With DFT-HSE06, we obtain for AgAu3In4O8 in Imm2 a calculated band-gap energy of 1.03 eV.
With HSE06+D3(BJ), we obtain for W3VS6Te2 in Imm2 a formation enthalpy of -0.79 eV/atom.
Calculations on Fe6Ga2Al in C2/m with MACE-MPA-0 (machine-learned potential) (remark: without LO-TO splitting) yield a highest Γ-point phonon frequency of 326 cm⁻¹.
With DFT-r2SCAN, we obtain for Rb4O8ICl3 in Imm2 (-1% uniaxial deformation along [010]) an average electron effective mass of 0.92 m_e.
With DFT-r2SCAN, we obtain for Ta3C in Cmcm a crystallographic density D_x of 15.96 g/cm^3, an average nearest-neighbor distance of 2.390 Å, a length of lattice vector a of 3.238 Å, a cell parameter along the b axis of 9.414 Å, a c-axis length of 7.577 Å and a mean radius of the first coordination shell around the tantalum site of 2.773 Å.
With DFT-HSE06, we obtain for lithium selenide in Pn-3m a calculated direct band gap of 3.679 eV and a directionally averaged hole effective mass (harmonic mean) of 2.853 m_e.
Calculations on hafnium germanate in C2/m with SCAN yield a directionally averaged hole effective mass (harmonic mean) of 2.281 m_e.
Calculations on ZrMn4In in F-43m (collinear uudd ordering) with DFT-r2SCAN yield a calculated band-gap energy of 0.00 eV.
With MACE-MPA-0 (machine-learned potential), we obtain for Hg3Zn2S5 in I-4m2 a bulk modulus B_0 of 55 GPa.
With DFT-HSE06, we obtain for Li2GeI4 in I4/mmm a calculated direct band gap of 1.272 eV and a directionally averaged hole effective mass (harmonic mean) of 0.149 m_e.
Experimentally, La2CuO4 (Cmce) has a volume of 13.63 Å³/atom (diffraction). With DFT-PBEsol, we obtain for T′-lanthanum cuprate a mean atomic volume of 14.0 A^3/atom.
With LAK, we obtain for CoAuAgIn in F-43m (remark: not the ground state) a density of states N(E) averaged over approximately E_F ± 0.2 eV of 0.331 states/eV per atom, an average electron speed at the Fermi level of 10.57 10⁵ m/s, a spin polarization ratio near the Fermi energy of -23.37 % and a highest spin moment of any atom of 1.981 Bohr magnetons.